Calculated properties

formula; symmetry; case; functional; static dielectric constant ε0; measured
Ruddlesden–Popper Sr3Ti2O7; I4/mmm, No. 139; +0.8% equibiaxial strain in (001); r²SCAN+D3(BJ)-ATM; 376.0; unstrained Sr3Ti2O7 (Ruddlesden-Popper n=2, I4/mmm): static permittivity = 57.9 (ceramic, 300 K, dielectric measurement)
Cs2InScS4; P-3m1; on the lattice of Rb2InScS4; DFT (r2SCAN); 11.9; -